When Cd5Cu [P4/mmm] is calculated with PBEsol, the calculated VBM–CBM gap is 0.00 eV.

When CaCdPH [P63mc] (ε_biax = -1% in the (0001) plane) is calculated with HSE06, the ε_⊥ (normal to the (0001) plane) is 0.921 %.

When CSe2 [P42/mnm] (at p = 0.5 GPa) is calculated with LDA, the calculated VBM–CBM gap is 1.84 eV.

We ran PBEsol on BiGa2AlN4 [C2] (remark: doubtful: it relaxed to a cell whose proportions differ from the given one's by over 8%) and found that its calculated VBM–CBM gap is 0.41 eV.

We ran r2SCAN on Be4Hg3S6Se [R3m] and found that its directionally averaged hole effective mass (harmonic mean) is 0.593 m_e.

We ran LDA on CaMg2P2 [I4/mmm] (remark: doubtful: it includes the strain energy of another functional's geometry) and found that its ΔH_f is -0.78 eV per atom.

When Pt3Ge [I4/mcm] (at 6 GPa) is calculated with PBEsol, the mean atomic volume is 14.6 Å^3/atom.

When FeCoIn [I4mm] is calculated with HSE06, the magnetic moment is 1.60 μ_B/atom.

When CaLa2TiO6 [R-3] (with the lattice vectors of CaLa2ZrO6) is calculated with DD-r2SCANH, the calculated minimum direct band gap is 5.442 eV and the optical transition energy (median) is 9.748 eV.

When MnAgCuAl [F-43m] (+2% equibiaxial strain in (001), other strain components zero) is calculated with LDA, the magnetic moment is 0.90 μ_B/atom.

We ran r2SCAN+rVV10 on Ca2WTiO6 [C2/m] and found that its ΔH_f is -3.05 eV per atom.

When Ta2WCo5 [Pmmm] (at p = 8 GPa) is calculated with PBEsol, the electronic DOS in a window of about ±0.2 eV centered on the Fermi energy is 0.933 states/eV per atom.

We ran SCAN on AuAg [Pm-3m] and found that its mean atomic volume is 17.2 Å^3/atom.

When Fe5PtPdNi [Amm2] (ε_biax = -0.5% in the (001) plane) is calculated with r2SCAN, the calculated VBM–CBM gap is 0.00 eV.

When Ta4Mo2C3 [P3m1] is calculated with SCAN, the electronic DOS in a window of about ±0.2 eV centered on the Fermi energy is 0.341 states/eV per atom.

Experiment gives unstrained ZrO2 (monoclinic, P21/c) a smallest direct gap of 5.3 eV (electron energy loss spectroscopy). We ran HSE06@PBE on monoclinic ZrO2 (-4.5% uniaxial strain parallel to [001]) and found that its calculated minimum direct band gap is 5.934 eV.

When Ru2Si [P63/mmc] is calculated with r2SCAN, the ΔH_f is -0.14 eV per atom.

Experimentally, unstrained HfPdSi (Pnma) has a volume of 16.05 Å³/atom (diffraction). We ran PET-MAD-S 1.6 (machine-learned potential) on HfPdSi [Pnma] (ε_biax = -3% in the (001) plane) and found that its mean atomic volume is 15.4 Å^3/atom.

When Mg4IrAuIn2 [P-6m2] is calculated with r2SCAN, the bulk elastic modulus is 82 GPa.

When Lu4ScGa5 [P4/mmm] is calculated with PET-OMat-S (machine-learned potential), the ΔH_f is -0.54 eV per atom.

We ran GW (G0W0@r2SCAN) on CdGaAlSe2TeS [P1] and found that its calculated minimum direct band gap is 2.722 eV.

We ran r2SCAN on Mo4V5CrCo2 [C2/m] and found that its average nearest-neighbor distance at the 6-coordinate V site is 2.410 Å.

When In2VF6 [C2/m] is calculated with HSE06, the magnetic moment is 0.11 μ_B/atom.

When Ag2CdSiSeTe3 [Cm] (P1 order with 50% unlike pairs) is calculated with HSE06, the cell parameter a is 8.817 Å, the lattice parameter b is 8.689 Å, the c lattice constant is 7.686 Å, the density ρ is 5.633 g/cm3 and the mean distance to the closest neighbouring atom is 2.532 Å.